Calculated properties

Measurements on Co3Sn2S2 (R-3m) find a net moment of 0.129 μB/atom (roughly, at 2 K, by SQUID magnetometry, on a single crystal). With rev-vdW-DF2, we obtain for Co3Sn2S2 (space group No. 166) a magnetization M of 0.14 μB per atom. In the lab, TeO2 (P41212) shows a smallest direct gap of 3.79 eV (alpha-TeO2 (paratellurite), powder, diffuse reflectance spectroscopy). With HSE06+D3, we obtain for α-TeO2 a calculated Eg (direct) of 4.31 eV. Experiment gives CuInTe2 (I-42d) a formation enthalpy of -107.1 kJ/mol. With r2SCAN, we obtain for CuInTe2 (space group I-42d) a ΔEf of -0.37 eV per atom. Experiment gives CoCr2O4 (Fd-3m) a volume of 10.34 Å³/atom (diffraction). With optB86b-vdW, we obtain for spinel CoCr2O4 (space group Fd-3m) a cell volume per atom of 10.2 A^3/atom. As measured, BiVO4 (I41/amd) has a = 7.303 Å (dreyerite, zircon type, single crystal, X-ray diffraction). With r²SCAN+rVV10, we obtain for tetragonal zircon BiVO4 a unit cell dimension a of 7.271 Å and a cell length c of 6.434 Å. With r²SCAN+D3, we obtain for Cr3B4 (space group No. 71) a spin magnetic moment μS on the chromium atom of 1.51 μ_B. Calculations on beta-Ag2MoO4 with PBEsol yield an ω_max(Γ) with LO-TO splitting of 838 1/cm. In the lab, CsH (Fm-3m) shows a formation enthalpy of -54.21 kJ/mol, or -0.2809 eV/atom (fcc). With r2SCAN, we obtain for rock-salt CsH a ΔEf of -0.26 eV per atom. Experiment gives Ni31Si12 (P321) a formation enthalpy of -1850 kJ/mol. With vdW-DF2, we obtain for γ-Ni31Si12 a ΔEf of -0.27 eV per atom. With PBE0, we obtain for Cs2AgVS4 (space group No. 70) (on the r2SCAN+rVV10 structure) a calculated Eg (direct) of 3.33 eV. Measurements on Ti2GeC (P63/mmc) find a bulk modulus of 211 GPa (MAX phase). With vdW-DF-cx, we obtain for MAX-phase Ti2GeC a compression modulus of 167 GPa. Experimentally, SmFeO3 (Pnma) has a volume of 11.64 Å³/atom (296 K, diffraction). Calculations on orthoferrite SmFeO3 with rVV10 yield a cell volume per atom of 12.0 A^3/atom. Measurements on GdPt2 (Fd-3m) find a net moment of 2.33 μB/atom (roughly, by magnetic measurements). With r²SCAN+rVV10, we obtain for cubic Laves phase GdPt2 a magnetization M of 2.38 μB per atom. With PBE0, we obtain for BeBr2 (space group No. 72) a calculated Eg (direct) of 7.24 eV. In experiments on LiCl (Fm-3m), the band gap is 9.4 eV (NaCl structure). With rev-vdW-DF2, we obtain for rock-salt LiCl a calculated Eg (direct) of 6.39 eV. With HSE06, we obtain for L12 Fe3Pt (space group No. 221) a ΔEf of -0.27 eV per atom.